DFT results

Task: estimate the optPBE-vdW result for orthorhombic NiV2Si2 (Immm).
Answer: cell volume per atom 12.9 Å3/atom

Q: What does PBEsol give for RhNiCuSn (F-43m) (remark: doubtful: the cell is unstable against strain in DFT)?
A: The C11 is 160.2 GPa, the C12 is 200.9 GPa and the C44 is 92.72 GPa.

Task: estimate the PET-OMat-S (machine-learned potential) result for chalcopyrite copper gallium selenide (I-42d).
Answer: cell volume per atom 22.6 Å3/atom
In the lab, it shows a volume of 21.76 Å³/atom (293 K, diffraction).

Q: What does PET-OMAD-S (machine-learned potential) give for monoclinic SbTe5 (P2/m) (+2% biaxial strain in the (001) plane)?
A: The lowest zone-center optical phonon frequency (negative if imaginary) is 19.21 cm-1.

Task: estimate the HISS result for tetragonal Ga3LaMg4 (P4/mmm).
Answer: cell volume per atom 22.7 Å3/atom

Q: What does B3PW91 give for wurtzite indium(III) antimonide (-4.5% biaxial strain in the (0001) plane, other dimensions held)?
A: The calculated E_gap is 0.85 eV.
Experiment gives unstrained InSb (sphalerite, F-43m) a band gap of 0.18 eV (at Γ).

Task: estimate the r2SCAN result for cubic AlNiRuMo (F-43m) (on the lattice of TiRuNiAl).
Answer: density of states N(E) averaged over approximately EF ± 0.2 eV 0.957 states/eV per atom, ⟨vF⟩ 2.291 10⁵ m/s, spin polarisation near the Fermi level -59.61 % and maximum spin magnetic moment on a single atom 0.662 μ_B

Task: estimate the PET-OMat-S (machine-learned potential) result for orthorhombic RuNiSrSi2 (F222).
Answer: largest normal-mode wavenumber at the simulation cell's Brillouin-zone center 408.2 cm-1

Q: What does PBEsol give for rhombohedral AlBNAs (R3m)?
A: The lowest zone-center optical phonon frequency (negative if imaginary) is 151.4 cm-1.

Task: estimate the AM05 result for triclinic Al4SrBaO8 (P1).
Answer: formation energy per atom -3.00 eV/atom

Task: estimate the TM result for cubic AlZr4N3 (Pm-3m).
Answer: formation energy per atom -0.94 eV/atom

Task: estimate the PBEsol result for rhombohedral BiLu2SbO6 (R3) (-0.5% biaxial strain in the (0001) plane).
Answer: cell volume per atom 15.2 Å3/atom

Task: estimate the MACE-MPA-0+D3(BJ) (machine-learned potential) result for MgTa2O6 (P42/mnm) (+0.8% uniaxial strain along [110]).
Answer: strain energy Es 0.796 meV/atom and stress along the uniaxial loading direction (positive for tension) 2.734 GPa

Q: What does HSE06 give for monoclinic SnAu4Pd (C2/m) (+2.25% biaxial strain in the (010) plane)?
A: The calculated E_gap is 0.00 eV.

Q: What does r2SCAN give for tetragonal PdLaAs (I4_1md)?
A: The formation energy per atom is -1.36 eV/atom.

Q: What does RPA@r2SCAN give for hexagonal NbWS2Se2 (P-6m2)?
A: The formation energy per atom is -0.90 eV/atom.

Q: What does LDA give for Ruddlesden–Popper Ta2SrK2O7 (at 6 GPa)?
A: The calculated min. direct gap is 2.347 eV.

Q: What does PET-OMAD-S (machine-learned potential) give for infinite-layer CuSrO2 (P4/mmm) (remark: without LO-TO splitting)?
A: The highest Γ-point phonon frequency is 507 cm-1.
Measurements on CuSrO2 (Cmcm) find a highest zone-centre phonon of 580 cm⁻¹ (single crystal, polarized far-infrared reflectivity fit).

Task: estimate the AM05 result for trigonal AlGaAsSb (P3m1) (remark: doubtful: the gap is so narrow that the bands may be inverted).
Answer: hole effective mass mh* harmonically averaged over directions 0.126 m₀

Q: What does GFN1-xTB (tight binding) give for Ag6Al (C2/m) (remark: doubtful: it relaxed to a cell whose proportions differ from the given one's by over 8%)?
A: The bulk modulus K is 95 GPa.

Task: estimate the PBEsol result for rhombohedral AlZn2Ca (R-3m) (on the lattice of CaCu2Al).
Answer: density of states N(E) averaged over approximately EF ± 0.2 eV 0.440 states/eV per atom, ⟨vF⟩ 6.929 10⁵ m/s, polarization-averaged intraband plasma energy 6.012 eV, intraband plasma energy for polarisation parallel to the basal plane 6.427 eV, c-axis unscreened plasma energy 5.082 eV and (ρλ)_avg over directions 10.92 10⁻¹⁶ Ω m²

Task: estimate the r2SCAN result for KSrP (R-3m).
Answer: calculated E_gap 0.97 eV

Q: What does PBEsol give for Ba3MgTe4 (Pm-3m) (remark: doubtful: the cell and its end members may not have kept one structure)?
A: The energy relative to the composition-weighted average of BaTe and MgTe in their Fm-3m forms is 145.2 meV/atom.

Task: estimate the revTPSS result for rhombohedral Al2NP (R3m) (at 5 GPa).
Answer: cell volume per atom 14.4 Å3/atom

Task: estimate the r2SCAN result for tetragonal IrCo3Nb4 (I4/mmm) (-3% uniaxial strain along [110]).
Answer: density of states N(E) averaged over approximately EF ± 0.2 eV 0.934 states/eV per atom, strain energy Es 3.264 meV/atom and stress along the uniaxial loading direction (positive for tension) -2.256 GPa

Task: estimate the MGGAC result for hexagonal AgLiC2 (P-6m2).
Answer: calculated E_gap 1.55 eV

Q: What does PBEsol+DMFT give for monoclinic CdNi4Sb (C2/m)?
A: The largest persistent d-electron local moment in the paramagnet is 0.122 μ_B, the largest instantaneous d-shell moment m_inst is 0.949 μ_B and the quasiparticle mass enhancement is 1.534.

Task: estimate the r2SCAN result for LiCa2AgBr6 (R3).
Answer: cell volume per atom 28.9 Å3/atom

Q: What does PBEsol give for YCuAg (Cmcm)?
A: The calculated E_gap is 0.00 eV.

Q: What does LDA give for monoclinic BaSiS3 (C2/m)?
A: The hole effective mass mh* harmonically averaged over directions is 1.663 m₀.

Q: What does HSE12s give for cubic VNb2Ti (F-43m)?
A: The density of states N(E) averaged over approximately EF ± 0.2 eV is 1.549 states/eV per atom and the ⟨vF⟩ is 4.043 10⁵ m/s.

Q: What does PBEsol give for orthorhombic Na5H4Cl (Immm)?
A: The average electronic part of the relative permittivity is 3.065, the n∞ (orientational average) is 1.751 and the lowest zone-center optical phonon frequency (negative if imaginary) is 32.89 cm-1.